First-principles data

GFN1-xTB (tight binding) run on Si2Ge3C (space group Imm2) finished: volume = 19.5 Å³/atom
PBEsol run on La₃YS₄ (space group Cmmm, #65) finished: volume = 23.4 Å³/atom
BLYP run on BaSrCdTeO₆ (space group Cm, #8) finished: volume = 15.4 Å³/atom
r²SCAN run on Ga₆AsP₂Sb₃ (space group C2/m, #12) finished: volume = 20.5 Å³/atom
PET-MAD-S 1.6 (machine-learned potential) run on BaZnGa₂Al (space group I4̄m2, #119), +2% strain applied along the [001] axis finished: volume = 22.4 Å³/atom
BEEF-vdW run on RhPtNiAl₃ (space group P3m1, #156), (0001) plane strained biaxially by -1.5% finished: volume = 13.4 Å³/atom
HSE06 run on Ge5Pb3C6 (space group Cm) finished: volume = 17.2 Å³/atom
r²SCAN run on CuIn₄P₄Se (space group R3m, #160) finished: volume = 24.6 Å³/atom
r2SCAN+D3(BJ)-ATM run on CdSiF₆ (space group R3̄, #148) finished: volume = 12.0 Å³/atom
OFR2 run on Ti₃VAl₂N₂ (space group P3m1, #156) finished: volume = 12.6 Å³/atom
PET-MAD-S 1.6 (machine-learned potential) run on Sc₄As₃Te (space group Cmmm, #65) finished: volume = 21.7 Å³/atom
r²SCAN run on CaPbO₂S (space group P4mm, #99) finished: volume = 18.8 Å³/atom
MACE-MPA-0 (machine-learned potential) run on Sn₅Ge₂Pb₃ (space group Imm2, #44) finished: volume = 35.1 Å³/atom
r²SCAN run on MgTaCu2 (space group P4/mmm) finished: volume = 14.9 Å³/atom
MACE-MPA-0 (machine-learned potential) run on NaSiH (space group P2₁/m, #11) finished: volume = 17.1 Å³/atom
PBEsol run on vacancy-ordered double perovskite Cs₂TeBr₆ finished: volume = 35.7 Å³/atom; vs experimental value: volume = 35.85 Å³/atom (diffraction)
PBEsol run on BaSrPF (space group P4/nmm, #129) finished: volume = 26.7 Å³/atom
revTPSS run on SrPdH₆ (space group R3̄m, #166) finished: volume = 10.1 Å³/atom
LDA run on InGaAl₃Sb₅ (space group Imm2, #44) finished: volume = 29.2 Å³/atom
r²SCAN run on BaMg₂Sb₂ (space group I4/mmm, #139) finished: volume = 31.0 Å³/atom; vs experimental value: BaMg2Sb2 (P-3m1): volume = 31.92 Å³/atom (diffraction)
GFN1-xTB (tight binding) run on CSi₃ (space group P2/m, #10) finished: volume = 16.4 Å³/atom
PBEsol run on KAgC2 (space group P4/mmm) (remark: doubtful: it relaxed to a cell whose proportions differ from the given one's by over 8%) finished: volume = 23.5 Å³/atom
PET-OMat-S (machine-learned potential) run on HfZrGe2O8 (space group I-4m2), -1.5% biaxial strain in the (100) plane finished: volume = 11.7 Å³/atom
B1WC run on ScInSe₂ (space group P6₃/mmc, #194), (0001) plane strained biaxially by +1% finished: volume = 24.6 Å³/atom